Calculations on BaSrCoNiO5 in Pmmm (-3% biaxial strain in the (100) plane) with DFT-PBE yield a lattice constant a of 3.878 Å, a lattice constant b of 5.411 Å, a lattice constant c of 5.427 Å, a density of 6.161 g/cm³, a mean distance to the nearest neighbour of 2.059 Å and a shortest distance from Sr to its first shell of neighbours of 2.698 Å.

Calculations on ordered Mg0.125Zn0.875O in Pm, monoclinic with DFT-PBEsol yield a lattice constant a of 5.608 Å, a lattice constant b of 3.247 Å, a lattice constant c of 10.42 Å, a density of 5.339 g/cm³, a mean distance to the nearest neighbour of 1.971 Å and a β of the conventional cell of 90.00 °.

With DFT-PBEsol, we obtain for MnPd2 in Pnma, orthorhombic a lattice constant a of 5.401 Å, a lattice constant b of 3.927 Å, a lattice constant c of 8.040 Å, a density of 10.43 g/cm³, a mean distance to the nearest neighbour of 2.654 Å and a shortest distance from Pd to its first shell of neighbours of 2.646 Å.

Calculations on Cl4Cs6O in R-3c, rhombohedral with DFT-PBE yield a lattice constant a of 13.56 Å, a lattice constant c of 16.92 Å, a density of 3.535 g/cm³, a mean distance to the nearest neighbour of 3.126 Å, a shortest distance from Cs to its first shell of neighbours of 2.873 Å and a longest distance from Cs to its first shell of neighbours of 2.873 Å. When Cl4Cs6O (R-3c) is measured, a = 13.247, c = 16.58 Å (diffraction).

Calculations on Ti3WSi8 in Amm2 with DFT-r2SCAN yield a lattice constant a of 7.132 Å, a lattice constant b of 3.502 Å, a lattice constant c of 13.53 Å, a density of 5.428 g/cm³ and a mean distance to the nearest neighbour of 2.482 Å.

With DFT-PBE, we obtain for BBi2Ga in P3m1, trigonal ((0001) biaxial strain, ε = -0.8%) a lattice constant a of 4.154 Å, a lattice constant c of 7.135 Å, a density of 7.764 g/cm³, a mean distance to the nearest neighbour of 2.502 Å, a shortest distance from Ga to its first shell of neighbours of 2.683 Å and a longest distance from Ga to its first shell of neighbours of 2.781 Å.

Calculations on Ga4PAs2Sb in Amm2 with DFT-PBEsol yield a lattice constant a of 4.047 Å, a lattice constant b of 8.110 Å, a lattice constant c of 11.45 Å, a density of 5.139 g/cm³ and a mean distance to the nearest neighbour of 2.430 Å.

Calculations on O6TiZr2 in Immm, orthorhombic (pressurized to 7.5 GPa) with DFT (LDA) yield a lattice constant a of 3.486 Å, a lattice constant b of 4.903 Å, a lattice constant c of 10.33 Å, a density of 6.139 g/cm³, a mean distance to the nearest neighbour of 2.081 Å and a shortest distance from Ti to its first shell of neighbours of 2.055 Å.

Calculations on L11 CuPt with DFT-PBE yield a lattice constant a of 2.742 Å, a lattice constant c of 12.91 Å, a density of 15.33 g/cm³ and a mean distance to the nearest neighbour of 2.671 Å. In experiments on it, a = 2.7, c = 12.9 Å (L1_1 (rhombohedral, ordered)). In experiments on CuPt (rhombohedral mineral, R-3m), the density is 15.63 g/cm³ (calculated from X-ray cell).

Calculations on an atomically thin sheet of Bi2PbTe4 with DFT-PBEsol yield a lattice constant a of 4.392 Å, a mean distance to the nearest neighbour of 3.107 Å and a height between the outermost atoms of 11.26 Å.

With rev-vdW-DF2, we obtain for ordered Si2.5Ge0.5C2 in R3m, rhombohedral a lattice constant a of 3.058 Å, a lattice constant c of 46.63 Å, a density of 3.444 g/cm³ and a mean distance to the nearest neighbour of 1.945 Å.

Calculations on ordered Sn0.75Si0.25O2 in R-3, rhombohedral (+1% strain applied along the [11-20] axis) with DFT-r2SCAN yield a lattice constant a of 6.893 Å, a lattice constant c of 8.790 Å, a density of 7.006 g/cm³, a mean distance to the nearest neighbour of 1.904 Å, a shortest distance from Sn to its first shell of neighbours of 2.002 Å and a longest distance from Sn to its first shell of neighbours of 2.172 Å.